Computed values

## Sr3Cu2WO9 (P-3m1)
r2SCAN+U results
volume: 11.9 Å³/atom

## Zn3WO6 (P1)
DFT (r2SCAN) results
volume: 11.7 Å³/atom

## ZnMnO2 (P3m1)
r2SCAN+U results
volume: 12.6 Å³/atom

## Cr2BC (Cmcm)
DFT (r2SCAN) results
volume: 8.6 Å³/atom

## LaMgSi2 (I4_1/amd)
DFT (r2SCAN) results
volume: 21.7 Å³/atom

## Nb5N6 (P6_3/mcm)
DFT (r2SCAN) results
volume: 11.1 Å³/atom
experiment: volume = 11.02 Å³/atom (diffraction)

## BAsF6 (P1)
r2SCAN+rVV10 results
volume: 13.2 Å³/atom

## LaNi2NO5 (P-1)
r2SCAN+U results
volume: 12.6 Å³/atom

## SrY2ZnO5 (Imm2)
DFT (r2SCAN) results
volume: 13.6 Å³/atom

## La2VN3 (Immm)
DFT (r2SCAN) results
volume: 15.3 Å³/atom

## Sc3BSe6 (Pnma)
r2SCAN+rVV10 results
volume: 22.9 Å³/atom

## BaHfAg4 (Pmma)
DFT (r2SCAN) results
volume: 24.7 Å³/atom

## trimanganese diphosphide (P4_2/nmc)
r2SCAN+rVV10 results
volume: 18.1 Å³/atom

## Mg4BAsSe4 (Cmc21), no spin
r2SCAN+rVV10 results
volume: 19.2 Å³/atom

## inverse spinel nickel manganite (P4_122)
r2SCAN+U results
volume: 10.6 Å³/atom
experiment: NiMn2O4 (Fd-3m): volume = 10.77 Å³/atom (diffraction)

## K2Na3B3 (P-3m1)
DFT (r2SCAN) results
volume: 35.4 Å³/atom